Computed values

## CSe2 (Pnma)
MVS results
m_h* (harmonic average over directions): 1.192 m_e

## ScSbSe3 (P21/m), +0.8% biaxial strain in the (001) plane
r2SCAN+D3(BJ) results
effective mass of electrons: 0.72 m_e

## Ni2In-type MnFeGe
DFT (LDA) results
net spin moment: 1.2 μB/atom

## Ti3VAl2N2 (P-3m1), P-3m1 order with 0% unlike pairs
rSCAN results
remark: doubtful: it includes the strain energy of another functional's geometry
ΔE relative to the P3m1 configuration: -3.120 meV/atom

## TiPd3 (Pmmn, no. 59)
MACE-MPA-0 (machine-learned potential) results
formation energy: -0.6 eV per atom
observed: TiPd3 (P63/mmc): formation enthalpy = -260 kJ/mol (powder, direct synthesis calorimetry)

## PdTe (Fm-3m), +0.5% biaxial strain in the (001) plane
DFT (r2SCAN) results
near-Fermi-level density of states (DOS, window half-width ≈ 0.2 eV): 0.580 states/eV per atom
mean Fermi speed: 9.923 10⁵ m/s
E_strain: 0.774 meV/atom
average in-plane stress (tensile positive): 1.137 GPa

## Co5Pd (P4/mmm, no. 123), +3% biaxial strain in the (110) plane
SCAN results
net spin moment: 1.6 μB/atom

## Cr5Al (C2/m, no. 12)
DFT (r2SCAN) results
formation energy: 0.2 eV per atom

## VRu2MoN4 (P-3m1, no. 164)
SevenNet-0 (machine-learned potential) results
remark: without LO-TO splitting
highest optical phonon frequency at Γ: 640 cm^-1

## Mg6Si2NF (Fm-3m, no. 225), +0.8% biaxial strain in the (111) plane
TPSS results
volume: 16 Å³ per atom

## AuAl3In2Se8 (P-4), on the lattice of AgAl3In2Se8
hybrid DFT (HSE06) results
calculated band gap: 1.4 eV

## CoAg2Al2 (R3m, no. 160), spins ferromagnetic
DFT-PBEsol results
cell parameter a: 2.814 Å
lattice parameter c: 32.26 Å
D_calc: 7.400 g/cm^3
avg. NN distance r_NN: 2.614 Å

## C3Se8 (P-1, no. 2), at 1.5 GPa
HSE06+D3(BJ) results
calculated lowest direct bandgap: 1.975 eV

## MgPdNiIn (F-43m)
DFT-PBEsol results
lowest zone-center optical phonon frequency (negative if imaginary): 118.5 cm^-1

## Y2CoReCSi2 (Cm, no. 8)
PET-OMat-S (machine-learned potential) results
remark: without LO-TO splitting
highest optical phonon frequency at Γ: 882 cm^-1

## Hf2SnSiO8 (Cmm2, no. 35)
DFT (r2SCAN) results
volume: 11 Å³ per atom

## Cs6AgAuO2 (P-6m2)
DD-r2SCANH results
calculated band gap: 3.1 eV

## LiVNO (Pmmn)
DFT-PBEsol results
Debye temperature Θ_D from the average sound velocity: 888.0 K

## Y2CuAgSe4 (C2/m, no. 12), C2/m order with 100% unlike pairs
optB88-vdW results
remark: doubtful: it includes the strain energy of another functional's geometry
ΔE relative to the Pm configuration: 4.062 meV/atom

## Tl2Rb2TeSe (C2/c), on the lattice of Cs2Rb2TeSe
DFT (r2SCAN) results
calculated band gap: 1.1 eV

## LiIrSi2O6 (R3, no. 146)
hybrid DFT (HSE06) results
volume: 8 Å³ per atom

## C8H9N3O2Se2 (P-1, no. 2), on the lattice of C8H9N3O2S2
HSE06+D3(BJ) results
calculated lowest direct bandgap: 3.319 eV
Hill-averaged shear modulus G_H: 7.92 GPa
isotropic Young's modulus in the Voigt–Reuss–Hill (VRH) scheme: 20.94 GPa
isotropic Poisson ratio (VRH): 0.321

## SiSb3 (R-3m, no. 166)
PET-MAD-S 1.6 (machine-learned potential) results
bulk modulus: 31 GPa

## HfCu4Zn (F-43m, no. 216)
PET-OMat-S (machine-learned potential) results
remark: without LO-TO splitting
highest optical phonon frequency at Γ: 345 cm^-1